{"compound": "O4ScTa", "space_group": "P-4m2", "system": "in the unit cell of AlTaO4", "method": "r2SCAN meta-GGA", "calculated minimum direct energy gap [eV]": 3.561}
{"compound": "Cd2SeTe", "space_group": "R3m", "method": "Stillinger-Weber (force field)", "remark": "without LO-TO splitting", "ω_max(Γ) [cm⁻¹]": 242}
{"compound": "BrNTi2", "space_group": "Pmm2", "system": "(001) biaxial strain, ε = +0.75%", "method": "GGA-PBE", "longest center-to-vertex distance in the Br coordination polyhedron [angstrom]": 3.405, "strain component in the direction normal to (001) [%]": -0.423}
{"compound": "CoF2", "space_group": "P42/mnm", "system": "-3.6% biaxial strain in the (001) plane", "method": "r2SCAN+rVV10", "calculated minimum direct energy gap [eV]": 1.688}
{"compound": "Ge6TiVW", "space_group": "P2", "method": "RPBE", "N(E) within ~0.2 eV of E_F [states/eV per atom]": 0.480}
{"compound": "In2S3", "space_group": "R-3m", "method": "DFT-LDA", "elastic stiffness coefficient c44 [GPa]": 19.28, "ν_H": 0.262}
{"compound": "rock-salt TiC", "space_group": "Fm-3m", "system": "+0.75% biaxial strain in the (001) plane", "method": "MEAM (force field)", "remark": "without LO-TO splitting", "ω_max(Γ) [cm⁻¹]": 712}
{"compound": "rutile F2Zn", "system": "at a pressure of 2.5 GPa", "method": "PET-OMAD-S (machine-learned potential)", "atomic volume [Å³ per atom]": 11.4, "expt.": "F2Zn (P42/mnm) at ambient pressure: volume 11.55 Å³/atom (diffraction)"}